DFT results

| Compound | Space group | Theory | Remark | Energy of formation [eV/atom] | measured |
|---|---|---|---|---|---|
| ottemannite Sn<sub>2</sub>S<sub>3</sub> | Pnma, orthorhombic | HSE06+D3 | - | -0.52 | formation enthalpy -263.6 kJ/mol, or -0.5464 eV/atom (orthorhombic, 298 K) |
| InNaO<sub>2</sub> | R-3m, rhombohedral | B3LYP | - | -1.77 | - |
| YCrO4 | I41/amd | r2SCAN+D3 | D3 may have made this false | -2.85 | - |
| monazite NdPO<sub>4</sub> | - | r2SCANh | - | -3.30 | formation enthalpy -1965 kJ/mol (monazite, powder, 298.15 K, high temperature drop solution calorimetry) |